Calculated properties

When B$_4$Co$_6$LuY (P6/mmm, No. 191) is calculated with DFT (LDA), the calculated band-gap energy is 0.00 eV.
When cubic rhenium trioxide (Pm$\bar{3}$m, No. 221) (biaxially strained by -1% in the (111) plane) is calculated with AM05 (remark: doubtful), the electronic DOS in a window of about ±0.2 eV centered on the Fermi energy is 0.211 states/eV per atom.
When Al$_2$NP (P$\bar{4}$m2, No. 115) is calculated with DFT (LDA), the lowest optical-branch frequency at the BZ center (negative for an imaginary mode) is 214.0 cm⁻¹.
When alpha-GeTe (R3m) is calculated with DFT-PBE, the calculated band-gap energy is 0.50 eV. In the lab, GeTe (R3m) shows an optical gap of 0.5 eV.
We ran DFT (r2SCAN) on nickeline (nickel arsenide) (P6$_3$/mmc, No. 194) (uniaxially strained by +1.5% along [0001]) and found that its electronic DOS in a window of about ±0.2 eV centered on the Fermi energy is 0.455 states/eV per atom, its mean Fermi speed is 6.567 10⁵ m/s, its direction-averaged Drude plasma frequency is 6.734 eV, its intraband plasma frequency ω$_p$ (E ∥ ab) is 6.620 eV, its ω$_p$ ∥ c is 6.957 eV and its direction-averaged resistivity scaling figure of merit (ρ$_{0λ}$) is 8.405 10⁻¹⁶ Ω m².
We ran DFT (LDA) on Ag$_2$GaSc (Fm$\bar{3}$m, No. 225) and found that its bulk modulus K is 119 GPa.
We ran DFT-PBEsol on cubic barium fluoride (Fm$\bar{3}$m, No. 225) (P = 12 GPa) and found that its bulk modulus K is 116 GPa. In the lab, BaF2 (Fm-3m) at ambient pressure shows a bulk modulus of 57 GPa.
When HfZrMo2N4 (P4/mmm) is calculated with MACE-MPA-0 (machine-learned potential) (remark: without LO-TO splitting), the maximum zone-center phonon frequency (no LO-TO splitting) is 504 cm⁻¹.
We ran CHGNet 0.3.0 (machine-learned potential) on alpha-zirconium (P6$_3$/mmc, No. 194) (biaxially strained by +2% in the (0001) plane) and found that its average volume per atom is 23.7 Å³ per atom. When unstrained Zr (P63/mmc) is measured, the volume is 23.28 Å³/atom (diffraction).
We ran DFT (LDA) on Al$_4$CoOs$_3$ (Im$\bar{3}$m, No. 229) and found that its formation energy is -0.40 eV/atom.
When rocksalt potassium hydride is calculated with hybrid DFT (HSE06), the calculated E$_g$ (direct) is 4.253 eV.
We ran DFT-PBEsol on CdPb$_3$S$_4$ (R$\bar{3}$m, No. 166) and found that its calculated band-gap energy is 0.50 eV.